* ZrRuN2 in R-3m, +3% [11-20] uniaxial strain: HSE06@PBE calculated band-gap energy 1.64 eV
* eta-AuSn4 in Ccce, +0.75% biaxial strain in the (010) plane: r2SCAN calculated band-gap energy 0.00 eV
* MnZnSe2 in P-6m2: PBE calculated band-gap energy 0.00 eV
* GeSi2 in P-3m1, +2.4% [1-100] uniaxial strain: GFN1-xTB (tight binding) calculated band-gap energy 0.33 eV
* MnCo in P4/mmm, -3% isotropic strain within the (110) plane: WC calculated band-gap energy 0.00 eV
* Ge3Si2C in P3m1, -1% isotropic strain within the (0001) plane: GFN1-xTB (tight binding) calculated band-gap energy 0.00 eV
* BaFe2HfO6 in P4/mmm: LAK calculated band-gap energy 0.00 eV
* Ga3N2Sb in I-4m2: HSEsol calculated band-gap energy 0.00 eV
* PdP2 (palladium diphosphide) in C2/c, (001) biaxial strain, ε∥ = +1.5%, ε⊥ = 0: PBE calculated band-gap energy 0.35 eV; vs experiment: unstrained PdP2 (C2/c): band gap = 0.65 eV
* ordered Cs0.5Na0.5Cl in Cmcm: PBE0@PBE calculated band-gap energy 6.87 eV
* CaMg2Sb2 in P-3m1: PBE0@PBE calculated band-gap energy 1.94 eV
* beta-H2CdO2, -0.5% isotropic strain within the (0001) plane: r2SCAN+D3(BJ) calculated band-gap energy 2.27 eV; vs experiment: H2CdO2 (P-3m1): band gap = 4.45 eV (nanostructure, 40 nm, optical absorption)
* SiGe5N8 in Pm, +1.5% shear strain between [010] and [001]: PBEsol calculated band-gap energy 2.51 eV
* Nb4Zr2C3 in C2/m, at the lattice parameters of Nb4V2C3: PBE calculated band-gap energy 0.00 eV
* InB4Sb5 in R3m: HSE06 calculated band-gap energy 0.00 eV
* PbMg4Se5 in Imm2, at the lattice parameters of PbCd4Se5: HSE06@PBE calculated band-gap energy 2.23 eV
* α-silicon nitride: r2SCAN0 calculated band-gap energy 7.26 eV; vs experiment: optical gap = 5.6 eV (powder, diffuse reflectance edge)
* SnP3 (tin triphosphide) in R-3m: LAK calculated band-gap energy 0.00 eV
* Sn5Ge in Cm, +1.2% isotropic strain within the (010) plane: TPSS calculated band-gap energy 0.00 eV
* HfNiGe2 in Pmn21, +2.4% uniaxial strain along [001]: PBE calculated band-gap energy 0.00 eV
* rock-salt BaSe in Fm-3m, +3.6% uniaxial strain along [111]: PBEsol calculated band-gap energy 1.81 eV; vs experiment: unstrained BaSe (Fm-3m): band gap = 3.7 eV
* CrGaS2I2 in Pmm2: HSEsol calculated band-gap energy 1.28 eV
* Ga2AlPAs2 in I-4m2, uniaxially strained by +1.5% along [100], zero transverse strain: PBE0@PBE calculated band-gap energy 2.60 eV
* ZrSiO4 (zirconium silicate) in Imm2: HSE06@PBE calculated band-gap energy 6.46 eV; vs experiment: ZrSiO4 (phase not stated): band gap = 6.5 eV